First-principles data

antiperovskite ZnCCo3 | r²SCAN | net spin moment: 0.83 μ_B/atom
stannite Cu2MnSnS4 | rSCAN | net spin moment: 0.62 μ_B/atom; vs measured: saturation moment per atom 0.5875 μB (in a saturating field, 1.4 K, vibrating-sample magnetometry)
Pb2MnSe2Te [P3m1, No. 156] | HSE | net spin moment: 0.83 μ_B/atom
MnFeCoNi2 [Pm, No. 6], 1 + 1 superlattice | LDA | net spin moment: 1.59 μ_B/atom
Ru2Co3Ni3 [P-4m2, No. 115] | GGA-PBE | net spin moment: 1.11 μ_B/atom
CrNi3 [Pmmn, No. 59] | GGA-PBE (remark: not the ground state) | net spin moment: 0.24 μ_B/atom
Cs2V2I3Br3 [P-6m2, No. 187], 1 + 1 superlattice | GGA-PBEsol | net spin moment: 0.60 μ_B/atom
FeCuNi2 [P2/m, No. 10] | GGA-PBEsol | net spin moment: 0.98 μ_B/atom
hexagonal MnNiSi | LDA | net spin moment: 0.67 μ_B/atom; vs measured: MnNiSi (Pnma): saturation moment per atom 0.773 μB (300 K, at 20 kOe)
CoTa2 [Fm-3m] | revTPSS | net spin moment: 0.32 μ_B/atom
WVO4 [Pnc2, No. 30] | GGA-PBEsol | net spin moment: 0.28 μ_B/atom
CoPt [P4/nmm], 2 + 2 superlattice | GGA-PBE | net spin moment: 1.07 μ_B/atom; vs measured: CoPt (tetragonal, P4/mmm): saturation moment per atom 1.18 μB (low temperature)
MnFePtNi [R3m] | LDA (VWN) (remark: not the ground state) | net spin moment: 1.59 μ_B/atom
BiFeO3 [R3c] | r²SCAN (remark: not the ground state) | net spin moment: 0.94 μ_B/atom; vs measured: BiFeO3 (perovskite): saturation moment per atom 0.01 μB (in a saturating field, 5 K, weak ferromagnetism of canted antiferromagnet, epitaxial film, SQUID magnetometry)
Ti2CoCu [P4/nmm, No. 129] | GGA-PBE | net spin moment: 0.27 μ_B/atom
CrSe2, sheet, two layers, turned 180°, Se over Se | PW91 | net spin moment: 0.71 μ_B/atom
Co4AgAuZn2 [P2/m, No. 10], 1 + 1 superlattice | LDA | net spin moment: 0.66 μ_B/atom
VSe2 [P-3m1, No. 164] | LDA (remark: not the ground state) | net spin moment: 0.00 μ_B/atom
FeCoNi [Pmm2, No. 25], 1 + 1 superlattice | WC | net spin moment: 1.57 μ_B/atom; vs measured: Fe0.333Co0.333Ni0.333 (alloy, Fm-3m): saturation moment per atom 1.702 μB (5 K, SQUID magnetometry)
Mn2CuCoGe2 [P-6m2, No. 187] | LDA | net spin moment: 1.05 μ_B/atom
Fe2Co2N [P4/mmm] | r²SCAN | net spin moment: 1.77 μ_B/atom
CrPCl, sheet | r²SCAN+rVV10 | net spin moment: 0.67 μ_B/atom
C15 ZrFe2 [Fd-3m] | LDA (VWN) | net spin moment: 0.91 μ_B/atom; vs measured: saturation moment per atom 1.04 μB (cubic Laves, polycrystal, 4.2 K, saturation magnetization)
MnCoAs4 [P2/m, No. 10] | LDA | net spin moment: 0.11 μ_B/atom
Mn2S2TeSe [Pm, No. 6], 1 + 1 superlattice | LDA (VWN) | net spin moment: 0.86 μ_B/atom
TiCrN2 [P4/mmm] | GGA-PBE | net spin moment: 0.62 μ_B/atom
L12 Ni3Fe | SCAN | net spin moment: 1.33 μ_B/atom; vs measured: saturation moment per atom 1.22 μB (single crystal, 300 K, atomically ordered, volume magnetization)
CoPd [P-6m2, No. 187], 3 + 3 superlattice | GGA-PBEsol | net spin moment: 1.03 μ_B/atom; vs measured: CoPd (alloy, Fm-3m): saturation moment per atom 1.165 μB (magnetic induction)
In2MnAlO6 [P-6m2, No. 187], 1 + 1 superlattice | RPBE | net spin moment: 0.37 μ_B/atom
Fe4MnPtPd2 [Pmmm, No. 47], 2 + 2 superlattice | GGA-PBE | net spin moment: 1.92 μ_B/atom
PdFeCoNi [Pmmm] | r²SCAN | net spin moment: 1.51 μ_B/atom; vs measured: PdFeCoNi (alloy, Fm-3m): saturation moment per atom 1.453 μB (50 K, isothermal magnetization)
Heusler TiCo2Sn [Fm-3m, No. 225] | LDA | net spin moment: 0.41 μ_B/atom; vs measured: saturation moment per atom 0.472 μB (Heusler, L2_1)